cubic double perovskite Sr₂AlSbO₆ (uniaxially strained by +0.75% along [110]) was studied in GGA-PBE, where its wavenumber of the lowest-lying optical phonon at the Brillouin zone centre (negative if imaginary) equals -95.59 1/cm, its direction-averaged optical dielectric constant equals 4.010 and its static refractive index n(0) averaged over directions equals 2.002.
Within GGA-PBE, Y₂PdNi₂ (P4/mbm, #127) is found to have a ΔHf of -0.56 eV atom⁻¹.
rutile ZnF2 (P42/mnm) (+1.5% uniaxial strain along [001]) was studied in PET-OMat-S (machine-learned potential), where its energy relative to the unstrained structure equals 1.008 meV/atom and its uniaxial stress (+ tensile, − compressive) equals 1.713 GPa.
Bi₄Te₂Se (R3̄m, #166) (uniaxially strained by -0.8% along [11̄00]) was studied in PET-OMAD-S+D3(BJ) (machine-learned potential), where its volume equals 30.4 Å³ per atom.
ZrSi₅C₆ (P3m1, #156) was studied in optB88-vdW, where its mh* (harmonic average over directions) equals 0.269 m_0.
Within PBE0, CrAuO2 (R-3m) (at 10 GPa) is found to have a net magnetization of 0.75 μB/atom.
Within GGA-PBEsol, Co₃Pt₂Pd (P4/mmm, #123) (uniaxially strained by -0.8% along [110]) is found to have a net magnetization of 1.10 μB/atom.
A two-dimensional (2D) nanosheet of Hf₂ZrTi₂S₁₀ was studied in revPBE, where its ionization potential equals 6.04 eV.
Within GGA-PBE, WMoN2 (P3m1) (+1.5% biaxial strain in the (11-20) plane) is found to have a computed band gap of 0.00 eV.
MgCdZn2O4 (Pm) was studied in LDA (remark: doubtful: it includes the strain energy of another functional's geometry), where its ΔHf equals -1.75 eV atom⁻¹.
PbSnP₂ (R3m, #160) was studied in PBE+D3(BJ), where its volume equals 30.5 Å³ per atom.
FePtB (Cm, #8) was studied in r²SCAN, where its net magnetization equals 0.91 μB/atom.
Within LDA, Mo3WS8 (Imm2) (remark: without LO-TO splitting) is found to have a highest Γ-point phonon frequency of 473 1/cm.
BiAuNAs (R3m, #160) (under 3 GPa) was studied in r²SCAN, where its Fermi-level density of states equals 0.514 states/eV per atom and its average band velocity magnitude at EF equals 4.078 10⁵ m/s.
Within GFN1-xTB (tight binding), AlB₃N₄ (P3m1, #156) (biaxial ε∥ = -2%, (112̄0) plane) (remark: doubtful) is found to have a CBM effective mass of 2.03 m_0.
Within LDA, rock-salt CrN (Fm-3m) (remark: not the ground state) is found to have a near-Fermi-level density of states (DOS, window half-width ≈ 0.2 eV) of 0.963 states/eV per atom, an average band velocity magnitude at EF of 3.027 10⁵ m/s, a spin polarization near EF of 28.50 %, a largest on-site spin moment of 1.352 Bohr magnetons, a Voigt–Reuss–Hill shear modulus of 112.3 GPa and a Hill-averaged Young's modulus of 302.2 GPa. In experiments on it, the ordered moment is 2.4 μB (for Cr, in the orthorhombic phase below the Néel point, by neutron diffraction) and the Young's modulus is 400 GPa (298 K).
Within rev-vdW-DF2, BN (boron nitride) (P6̄m2, #187) is found to have a cell parameter a of 2.512 angstrom, a lattice parameter c of 6.514 angstrom, a ρ of 2.315 g cm⁻³ and a nearest-neighbor distance averaged over all atoms of 1.450 angstrom. Experimentally, it has a = 2.504, c = 6.674 Å (α-BN, graphite type). Experimentally, BN (c-BN, diamond-like, F-43m) has a density of 3.43 g/cm³.
Within CHGNet 0.3.0 (machine-learned potential), Nb2O5 (Pmmn) (-1% uniaxial strain along [001]) is found to have a volume of 14.5 Å³ per atom. Measurements on unstrained Nb2O5 (C2/c) find a volume of 11.91 Å³/atom (diffraction).
4H-germanium (biaxial ε∥ = +1.5%, (0001) plane) was studied in LDA, where its energy relative to the unstrained structure equals 5.144 meV/atom and its half-trace of the in-plane stress tensor (compression negative) equals 2.363 GPa.
Cs₂BrI (P4/mmm, #123) (biaxial ε∥ = -1.5%, (001) plane) was studied in GGA-PBE, where its wavenumber of the lowest-lying optical phonon at the Brillouin zone centre (negative if imaginary) equals 32.55 1/cm and its direction-averaged optical dielectric constant equals 3.137.
Within GGA-PBEsol, SrPbTi₂O₆ (P4/mmm, #123) is found to have a computed minimum direct band gap of 2.060 eV.
Within PBE+D3(BJ), WS₂ (tungsten disulfide) (P6₃/mmc, #194) (biaxial ε∥ = -2%, (0001) plane) (remark: without LO-TO splitting) is found to have a highest Γ-point phonon frequency of 447 1/cm. In experiments on unstrained WS2 (P63/mmc), the highest zone-centre phonon is 438.3 cm⁻¹ (powder, 300 K, infrared reflectance).
Within GGA-PBE, ZrWO₅ (Pmn2₁, #31) is found to have a volume of 14.8 Å³ per atom.
Within LDA, Mg₂AsI (R3m, #160) (biaxial ε∥ = +1.5%, (0001) plane) is found to have a volume of 31.1 Å³ per atom.